AlIn6 (C2/m)
functional: PBE
volume: 26.1 Å3/atom

Ca2NBr (R-3m), with +2.25% equibiaxial strain parallel to (0001) in the ordered crystal's frame
functional: PBEsol
unit-cell parameter a: 3.744 angstrom
cell parameter along the c axis: 20.20 angstrom
measured: unstrained Ca2NBr (R-3m): a = 3.717, c = 21.558 Å

BiSbSeTe2, substitutional Si impurity at the Sb site in a sheet, sublattice concentration 1/4
functional: BLYP+D3
remark: doubtful
work function Φ: 4.35 eV

Zn3SSe2 (Cmc21), (100) surface, 5.9 Å film
functional: PBEsol
calculated direct band gap: 2.489 eV

Ti5NbHf2Si8 (Pmm2), substitutional Y impurity at the Hf site (site 1 of 2), sublattice concentration 1/4
functional: r²SCAN+rVV10
substitution energy: 0.10 eV

ordered Ga0.5Al0.5Sb(11-20) slab (R3m), t_film = 4.3 Å
functional: PBEsol
ionisation energy: 4.99 eV

WSiC2 (P63mc), neutral Si vacancy, 32-atom supercell, elemental reference states
functional: MACE-MPA-0 (machine-learned potential)
formation enthalpy: 4.91 eV

vacancy-ordered double perovskite SnCs2Cl6(110) slab (Fm-3m), t_film = 3.7 Å
functional: vdW-DF-cx
ionisation energy: 6.87 eV

VO2 (Pnma)
functional: PBEsol
volume: 15.6 Å3/atom
measured: VO2 (P21/c): volume = 9.84 Å³/atom (diffraction)

Au(111) slab (Fm-3m), t_film = 11.8 Å
functional: PBEsol
work function Φ: 5.30 eV
measured: work function = 5.3 eV (single crystal, (111) face)

omega-phase Zr
functional: r2SCAN
calculated energy gap: 0.00 eV
measured: band gap = 0 eV (ω, a metal, no gap)

SnPb4Se5(11-20) slab (R-3m), t_film = 8.7 Å
functional: r2SCAN
CBM depth below vacuum: 3.59 eV